Calculated properties

formula	space group	case	experiment	functional	result
ordered In₀.₇₅Al₀.₂₅N	P3m1	-	-	DFT-HSE06	computed energy band gap 1.17 eV
HfZrGe2O8	P2	+1% biaxial strain in the (100) plane	-	PET-MAD-S 1.6 (machine-learned potential)	energy difference ΔE with respect to the unstrained lattice 1.753 meV per atom; average of the two in-plane principal stresses (tension taken as positive) 2.279 GPa
RhCuAl₄	P4/mmm	at 2.5 gigapascals	-	DFT-PBEsol	N(E) within ~0.2 eV of EF 0.460 states/eV per atom
PbTiS₃	Pm3̄m	at 3 gigapascals	-	revPBE	N(E) within ~0.2 eV of EF 0.321 states/eV per atom
WMoGeSi₃	Amm2	-	-	DFT-PBE	cell volume per atom 14.1 Å³/atom
LaCrGe3	P63/mmc	-	saturation moment per atom = 0.25 μB (hexagonal)	DFT-r2SCAN	net spin moment 0.31 μ_B/atom
ZrSnCl₈	P2	-	-	DFT (LDA)	effective mass of electrons 2.04 m0
LuAu2In	Fm-3m	-1.5% biaxial strain in the (001) plane	-	DFT-PBEsol	computed energy band gap 0.00 eV